{"formula": "Y4Si3S12", "sg": "R3c", "xc": "DFT (r2SCAN)", "r2SCAN gap without SOC [eV]": 2.48, "experimental value": "band gap 2.5 eV (trigonal)"}
{"formula": "BaCdBiF", "sg": "P4/nmm", "xc": "DFT (r2SCAN)", "r2SCAN gap without SOC [eV]": 0.48}
{"formula": "Na8CeO6", "sg": "R-3", "xc": "DFT (r2SCAN)", "r2SCAN gap without SOC [eV]": 2.71}
{"formula": "KNa2CuO2", "sg": "I4mm", "xc": "DFT (r2SCAN)", "r2SCAN gap without SOC [eV]": 2.01}
{"formula": "ordered TiPdSn0.5Ge0.5", "sg": "Pm", "xc": "DFT (r2SCAN)", "r2SCAN gap without SOC [eV]": 0.62}
{"formula": "wurtsalt ZnZrN2", "sg": "P3m1", "xc": "DFT (r2SCAN)", "r2SCAN gap without SOC [eV]": 2.48}
{"formula": "BaAg2GeTe3Se", "sg": "P1", "xc": "DFT (r2SCAN)", "r2SCAN gap without SOC [eV]": 0.09}
{"formula": "palladium selenite", "sg": "P21/m", "xc": "DFT (r2SCAN)", "r2SCAN gap without SOC [eV]": 1.39, "experimental value": "PdSeO3 (P21/m): optical gap 2.71 eV (nanostructure, 2 layers, UV-vis absorption)"}